At the EAM (force field) level, L21 AlFeCo₂ (under uniaxial strain of -1.2% in the [001] direction) (remark: without LO-TO splitting) shows a highest zone-center phonon frequency of 342 cm-1.
At the DFT (PBEsol) level, SrMg₂Br₆ (P6̄2m) shows a lowest optical phonon at the zone centre (negative if imaginary) of -170.7 cm⁻¹, a mean electronic relative permittivity of 4.350, a long-wavelength refractive index (mean over directions) of 2.086 and a birefringence (extraordinary less ordinary index) of 0.031.
According to hybrid DFT (HSE06), BeHg4Se5 (I-4) (+2% biaxial strain in the (001) plane) has a calculated smallest direct gap of 0.500 eV, an energy relative to the unstrained cell of 3.653 meV/atom and a mean in-plane stress, positive in tension of 1.106 GPa.
At the GFN1-xTB (tight binding) level, ordered Ge₀.₂Si₀.₈C (I4̄m2) shows a bulk modulus of 197 GPa.
According to DFT (PBEsol), Mo₅Zr (Cmmm) has a density of states within about 0.2 eV of the Fermi level of 0.490 states/eV per atom, a shear modulus (Hill average) of 98.27 GPa, a Young's modulus (Hill average) of 259.0 GPa, a Drude plasma energy (mean over directions) of 6.429 eV, a resistivity times mean free path, ρλ (mean over directions) of 9.342 10⁻¹⁶ Ω m² and a Poisson's ratio (Hill average) of 0.318.
According to hybrid DFT (HSE06), PdNiTi₂La (I4mm) (remark: without LO-TO splitting) has a highest zone-center phonon frequency of 253 cm-1.
At the hybrid DFT (HSE06) level, NiScLiSi (F4̄3m) (+2.4% biaxial strain parallel to (001)) (remark: without LO-TO splitting) shows a highest zone-center phonon frequency of 447 cm-1.
According to MACE-MPA-0 (machine-learned potential), NbAu5 (Cmmm) (-2.4% uniaxial strain along [001], other dimensions held) (remark: doubtful: it relaxed to a cell whose proportions differ from the given one's by over 8%; without LO-TO splitting) has a highest zone-center phonon frequency of 157 cm-1.
According to DFT (r2SCAN), RuW₂Nb₂C₅ (P3m1) has a phonon-limited resistivity at 300 K of 34.4 μΩ cm.
At the DFT (LDA) level, ordered Cd₀.₂Zn₀.₈S (R3m) (sheared by +1.8% between the [0001] and [112̄0] axes) shows a calculated smallest direct gap of 1.288 eV. As measured, Cd0.2Zn0.8S (alloy, F-43m) has a band gap of 3.25 eV (film, 190 nm, optical absorption).
At the GFN1-xTB (tight binding) level, Ag7Cu (Fm-3m) shows a bulk modulus of 109 GPa.
At the r²SCAN+SOC level, KCu3SSe (P3m1) shows a formation energy of -0.55 eV/atom.